Calculated properties

Formula	Symmetry	Case	Functional	Result	lab value
Ba5I4O3	Imm2, orthorhombic	-	DFT-HSE06	theoretical least direct gap 3.77 eV	-
tungsten trichloride (WCl3)	Pm-3m, cubic	-	r2SCAN+U+rVV10	volume 29.4 Å³ per atom	-
orthorhombic perovskite NaO3Os	-	-	DFT-PBE	largest atomic moment 0.76 μB; magnetisation 0.00 T; lead of parallel spins over the best other order -62 meV per magnetic atom	ordered moment 1 μB (for Os, by neutrons and x-rays)
Ag3S4Sb	P3_121, trigonal	-	DFT-r2SCAN	net magnetic moment 0.00 μB per atom	-
C8O7P2Sn2	R-3, rhombohedral	-	r2SCAN+rVV10	volume 15.2 Å³ per atom	-
Cl5CrTl3	Cmcm, orthorhombic	-	r2SCAN+U+rVV10	formation energy -1.18 eV per atom	-
Cs5Ni4O9	Imm2	-	DFT-r2SCAN	largest atomic moment 0.89 μB; magnetisation 0.00 T; lead of parallel spins over the best other order -3 meV per magnetic atom	-
Ba3O12Re2SrTi2	P6_3/mmc, hexagonal	-	DFT-r2SCAN	theoretical least direct gap 0.77 eV	-
MgRb2S4Si	C2, monoclinic	start: r²SCAN	G0W0@r2SCAN	least direct gap by G0W0 from r2SCAN 5.39 eV; excess of the least direct gap over the band gap by G0W0 from r2SCAN 0.00 eV	-
BeCu2Mg2Si	Cmcm, orthorhombic	-	DFT-r2SCAN	density 4.39 g/cm³; energy above competing phases 36 meV/atom; cohesive energy 3.45 eV/atom; states at Fermi level 0.14 per eV per atom	-
CaCu5-type Cu5Sr	-	-	DFT-r2SCAN	formation energy -0.05 eV per atom	-
BaPb2P2	P63/mmc	-	rev-vdW-DF2	net magnetic moment 0.00 μB per atom	-